DFT results

Measurements on MgGeN2 (Pna21) find a band gap of 4.28 eV (film, optical transmittance).
Q: What does evGW0 give for orthorhombic MgGeN<sub>2</sub> (Pna2<sub>1</sub>)?
A: The calculated band gap E<sub>g</sub> is 4.9 eV.

Q: What does DD-r2SCANH with spin-orbit coupling give for NASICON-type TlTi<sub>2</sub>P<sub>3</sub>O<sub>12</sub>?
A: The calculated band gap E<sub>g</sub> is 5.2 eV.

Q: What does HSE06 give for K<sub>2</sub>Ge<sub>2</sub>O<sub>5</sub> (Cc)?
A: The calculated band gap E<sub>g</sub> is 4.7 eV.

Task: estimate the r2SCAN result for TlPb<sub>3</sub>S<sub>4</sub> (thallium lead sulfide) (Fm-3m).
Answer: calculated band gap E<sub>g</sub> 0.0 eV

Task: estimate the HSE06 result for MnVTe<sub>2</sub> (manganese vanadium telluride) (P-3m1).
Answer: calculated band gap E<sub>g</sub> 1.4 eV

Q: What does DD-RSH-CAM with spin-orbit coupling give for InSiHS (Pmn2<sub>1</sub>)?
A: The calculated band gap E<sub>g</sub> is 1.9 eV.

Measurements on GaSr2SbO6 (I4/m) find a band gap of 3.83 eV (B-site ordered tetragonal double perovskite, powder, 300 K, diffuse reflectance).
Task: estimate the HSE06 result for tetragonal double perovskite GaSr<sub>2</sub>SbO<sub>6</sub>.
Answer: calculated band gap E<sub>g</sub> 3.2 eV

Q: What does HSE06 give for Na<sub>5</sub>BiMo<sub>4</sub>O<sub>16</sub> (sodium bismuth molybdenum oxide) (I4<sub>1</sub>/a)?
A: The calculated band gap E<sub>g</sub> is 4.6 eV.

When Cd0.25Zn0.75S (alloy, P63mc) is measured, the band gap is 3.2 eV (film, optical absorption).
Task: estimate the HSE06 result for ordered Cd<sub>0.25</sub>Zn<sub>0.75</sub>S (P-43m).
Answer: calculated band gap E<sub>g</sub> 2.9 eV

Q: What does r2SCAN+rVV10 give for PdTeBr (P42/mmc)?
A: The calculated band gap E<sub>g</sub> is 0.0 eV.

Q: What does HSE06 give for BiAl2Te2 (P-3m1, no. 164)?
A: The calculated band gap E<sub>g</sub> is 0.2 eV.

Task: estimate the r2SCAN result for Ca5MgSe (R3m).
Answer: calculated band gap E<sub>g</sub> 0.0 eV

Task: estimate the HSE06 result for Na<sub>2</sub>LiAlF<sub>6</sub> (sodium lithium aluminum fluoride) (R3).
Answer: calculated band gap E<sub>g</sub> 9.8 eV

Task: estimate the HSE06 result for Pb<sub>2</sub>DyTaO<sub>6</sub> (lead dysprosium tantalum oxide) (R3) (remark: 4f levels left out).
Answer: calculated band gap E<sub>g</sub> 4.1 eV

Q: What does HSE06 with spin-orbit coupling give for PbMg<sub>2</sub>Xe (R-3m)?
A: The calculated band gap E<sub>g</sub> is 0.0 eV.

Q: What does r2SCAN+D4 give for HIO (Pnma)?
A: The calculated band gap E<sub>g</sub> is 1.1 eV.

Q: What does HSE06 give for RhSbTe (P2<sub>1</sub>3)?
A: The calculated band gap E<sub>g</sub> is 0.8 eV.

Q: What does r2SCAN+D4 give for TiSe<sub>2</sub>O<sub>6</sub> (P-3)?
A: The calculated band gap E<sub>g</sub> is 2.5 eV.

Q: What does HSE06 give for Ge<sub>2</sub>SCl<sub>2</sub> (Cmcm)?
A: The calculated band gap E<sub>g</sub> is 1.3 eV.

Task: estimate the HSE06 result for AlGaNa<sub>2</sub>Si<sub>2</sub>O<sub>8</sub> (P-4).
Answer: calculated band gap E<sub>g</sub> 6.3 eV

Task: estimate the HSE06 result for Zn2In(BO3)I2 (R3).
Answer: calculated band gap E<sub>g</sub> 3.6 eV

Task: estimate the HSE06 result for SrGeSeS (Cmc2<sub>1</sub>).
Answer: calculated band gap E<sub>g</sub> 1.9 eV

When NbO2 (I41/a) is measured, the band gap is 0.88 eV.
Q: What does r2SCAN give for α-NbO2 (I41/a)?
A: The calculated band gap E<sub>g</sub> is 0.7 eV.

Q: What does HSE06 give for K4BeP2 (R-3m)?
A: The calculated band gap E<sub>g</sub> is 1.8 eV.